Simulation summary

[rMS-RPBEl] L12 Fe₃Ga (Pm3̄m, no. 221): mean density of states in a window of roughly ±0.2 eV centred on EF = 0.412 states/eV per atom, mean carrier speed at the Fermi energy = 3.189 10⁵ m/s, DOS spin polarization near EF = -57.43 %, largest atomic spin magnetic moment = 2.431 μ_B; vs lab value: Fe3Ga (Fm-3m): ordered moment = 2.5 μB (for Fe)
[optB88-vdW] orthorhombic TiRu₂AgAl₂ (Cmmm, no. 65), cell parameters taken from TiRu₂RhAl₂: mean density of states in a window of roughly ±0.2 eV centred on EF = 0.553 states/eV per atom
[LDA] trigonal TiZrTaSe₆ (P3m1, no. 156), ε_biax = +1.5% in the (0001) plane: mean density of states in a window of roughly ±0.2 eV centred on EF = 0.429 states/eV per atom, strain-induced change in total energy = 4.372 meV per atom, mean in-plane normal stress in the tension-positive convention = 2.186 GPa
[r2SCAN+rVV10] SrCa2LaRh (P4/mmm): mean density of states in a window of roughly ±0.2 eV centred on EF = 0.784 states/eV per atom
[WC] Ti5Ru3 (P4/mmm): mean density of states in a window of roughly ±0.2 eV centred on EF = 0.727 states/eV per atom
[r2SCAN] cubic Ba₂Sb (Fm3̄m, no. 225): mean density of states in a window of roughly ±0.2 eV centred on EF = 0.677 states/eV per atom, mean carrier speed at the Fermi energy = 3.845 10⁵ m/s, G_VRH = 10.22 GPa, Young's modulus (Voigt–Reuss–Hill average) = 27.11 GPa, elastic constant C11 = 48.04 GPa, elastic constant C12 = 15.12 GPa
[TPSS] tetragonal CoCuSn₄ (P4/mmm, no. 123): mean density of states in a window of roughly ±0.2 eV centred on EF = 0.438 states/eV per atom
[WC] TaIr (P4/mmm): mean density of states in a window of roughly ±0.2 eV centred on EF = 0.732 states/eV per atom, mean carrier speed at the Fermi energy = 6.393 10⁵ m/s
[PBEsol] tetragonal ZrNbGe₂Sb₂ (P4mm, no. 99), -3% (001) biaxial strain, out-of-plane dimension fixed: mean density of states in a window of roughly ±0.2 eV centred on EF = 0.256 states/eV per atom, strain-induced change in total energy = 34.07 meV per atom, mean in-plane normal stress in the tension-positive convention = -9.967 GPa
[PBEsol] cubic MgZrMn₄ (F4̄3m, no. 216): mean density of states in a window of roughly ±0.2 eV centred on EF = 1.221 states/eV per atom, G_VRH = 71.27 GPa, Young's modulus (Voigt–Reuss–Hill average) = 190.7 GPa, elastic constant C11 = 278.8 GPa, elastic constant C12 = 153.9 GPa, elastic constant C44 = 77.83 GPa
[PBEsol] orthorhombic Hf₃NbC₄ (Pmmm, no. 47): mean density of states in a window of roughly ±0.2 eV centred on EF = 0.221 states/eV per atom, G_VRH = 203.9 GPa, Young's modulus (Voigt–Reuss–Hill average) = 489.6 GPa, isotropic Poisson ratio (VRH) = 0.201, aggregate compressional wave velocity VP = 6.785 km/s, transverse elastic wave velocity in the polycrystal = 4.151 km/s
[r2SCAN] rhombohedral Hf₃BN (R3m, no. 160) (remark: doubtful: the average over energy may be far from the value at the Fermi level itself, and can even change the other way): mean density of states in a window of roughly ±0.2 eV centred on EF = 0.562 states/eV per atom
[HISS+SOC] L12 titanium trialuminide: mean density of states in a window of roughly ±0.2 eV centred on EF = 0.455 states/eV per atom, mean carrier speed at the Fermi energy = 6.024 10⁵ m/s
[r2SCAN] tetragonal Mn₂InGe (P4/mmm, no. 123) (remark: doubtful: it relaxed to a cell whose proportions differ from the given one's by over 8%): mean density of states in a window of roughly ±0.2 eV centred on EF = 0.765 states/eV per atom, mean carrier speed at the Fermi energy = 4.152 10⁵ m/s, DOS spin polarization near EF = -42.12 %, G_VRH = 10.98 GPa, Young's modulus (Voigt–Reuss–Hill average) = 30.61 GPa, elastic constant C11 = 73.08 GPa
[PBEsol] tetragonal Ga₄AlN₄As (I4̄m2, no. 119), at 5 GPa: mean density of states in a window of roughly ±0.2 eV centred on EF = 0.090 states/eV per atom
[TM] orthorhombic WTaGeSi₃ (Amm2, no. 38): mean density of states in a window of roughly ±0.2 eV centred on EF = 0.241 states/eV per atom
[HSE03+SOC] hexagonal HfTaCSb (P6̄m2, no. 187): mean density of states in a window of roughly ±0.2 eV centred on EF = 0.302 states/eV per atom
[r2SCAN] monoclinic Cd₃Sn₂Te₅ (C2/m, no. 12): mean density of states in a window of roughly ±0.2 eV centred on EF = 0.182 states/eV per atom
[BLYP] SrCu2Sn2 (C2/m): mean density of states in a window of roughly ±0.2 eV centred on EF = 0.462 states/eV per atom
[PBEsol+SOC] MnNi3Ga2 (P-3m1), +1.5% biaxial strain in the (0001) plane: mean density of states in a window of roughly ±0.2 eV centred on EF = 0.616 states/eV per atom, largest atomic spin magnetic moment = 3.393 μ_B, maximum absolute local orbital moment = 0.014 μ_B
[PBEsol] orthorhombic Ta₂VSi₂Ge (Cmmm, no. 65): mean density of states in a window of roughly ±0.2 eV centred on EF = 0.542 states/eV per atom, direction-averaged ωp = 6.102 eV, ρ0λ averaged over transport directions = 8.726 10⁻¹⁶ Ω m²
[TM] tetragonal Pt₂AgAu₅ (I4/mmm, no. 139), uniaxial strain ε = -1% along [110]: mean density of states in a window of roughly ±0.2 eV centred on EF = 0.413 states/eV per atom, strain-induced change in total energy = 0.246 meV per atom, axial stress under uniaxial loading (tensile positive) = -0.464 GPa
[LDA (VWN)] orthorhombic PtCd₃ (Pmmm, no. 47), cell parameters taken from PtAu₃: mean density of states in a window of roughly ±0.2 eV centred on EF = 0.284 states/eV per atom, mean carrier speed at the Fermi energy = 10.46 10⁵ m/s
[PBEsol] MgGeZn3O5 (Imm2): mean density of states in a window of roughly ±0.2 eV centred on EF = 0.069 states/eV per atom